CoRh (Pmmn, orthorhombic)
functional: SevenNet-0 (machine-learned potential)
cell volume per atom: 13 Å3/atom

ordered Cd0.5Zn0.5Te0.25Se0.75 (R3m, rhombohedral)
functional: Stillinger-Weber (force field)
cell volume per atom: 27 Å3/atom

ordered Zr0.5Ti0.5Se0.5S1.5 (Amm2, orthorhombic)
functional: DFT-PBEsol
cell volume per atom: 22 Å3/atom

zinc-blende titanium carbide (F-43m, cubic)
functional: DFT-PBEsol
cell volume per atom: 13 Å3/atom
expt.: TiC (Fm-3m): volume = 10.13 Å³/atom (diffraction)

AlGa3InBP6 (P1, triclinic)
functional: GFN1-xTB (tight binding)
cell volume per atom: 21 Å3/atom

cubic barium titanate
functional: DFT-PBEsol
cell volume per atom: 13 Å3/atom
expt.: volume = 12.89 Å³/atom (diffraction)

Al2Ga4P3SbAs2 (Cm, monoclinic)
functional: GFN1-xTB (tight binding)
cell volume per atom: 23 Å3/atom

La2CdSnO6 (P21/c)
functional: DFT-PBEsol
cell volume per atom: 14 Å3/atom

silica (SiO2) (C2221, orthorhombic)
functional: DFT-PBEsol
cell volume per atom: 15 Å3/atom
expt.: volume = 15.08 Å³/atom (diffraction)

AlKTe2 (I4/mcm, tetragonal)
functional: PBEsol+D3(BJ)
cell volume per atom: 29 Å3/atom

Fe2CoPd (P4/mmm)
functional: DFT-PBE
cell volume per atom: 13 Å3/atom

CdCoF4 (Cmmm)
functional: DFT-PBEsol
cell volume per atom: 13 Å3/atom

AlMn2Ta (Fm-3m, cubic)
functional: DFT-PBEsol
cell volume per atom: 13 Å3/atom

LaSi2TaO8 (I-4m2, tetragonal)
functional: MACE-MPA-0 (machine-learned potential)
cell volume per atom: 12 Å3/atom

NiCo2Si6 (Immm, orthorhombic)
functional: SevenNet-l3i5 (machine-learned potential)
cell volume per atom: 13 Å3/atom

NbHf3N4 (Pm-3m, cubic)
functional: RPBE
cell volume per atom: 12 Å3/atom

ordered Sb2Se1.5Te1.5 (C2/m, monoclinic)
functional: DFT-PBE
cell volume per atom: 32 Å3/atom

GaInAlPSb2 (C2221, orthorhombic)
functional: PET-MAD-S 1.6 (machine-learned potential)
cell volume per atom: 28 Å3/atom

Ti2NbHfO8 (Cmm2, orthorhombic)
functional: MACE-MPA-0 (machine-learned potential)
cell volume per atom: 12 Å3/atom

SiGeCO2 (C2221)
functional: MACE-MPA-0+D3(BJ) (machine-learned potential)
cell volume per atom: 12 Å3/atom

Na2TaAsO6 (R-3)
functional: DFT (r2SCAN)
cell volume per atom: 11 Å3/atom

Bi3Tl2KS6 (C2/m, monoclinic)
functional: DFT (LDA)
cell volume per atom: 26 Å3/atom

ordered GaTe0.125S0.125Se0.75 (Cm, monoclinic)
functional: PBE+D3(BJ)
cell volume per atom: 25 Å3/atom

KNaTaAsO6 (F-43m)
functional: DFT (r2SCAN)
cell volume per atom: 11 Å3/atom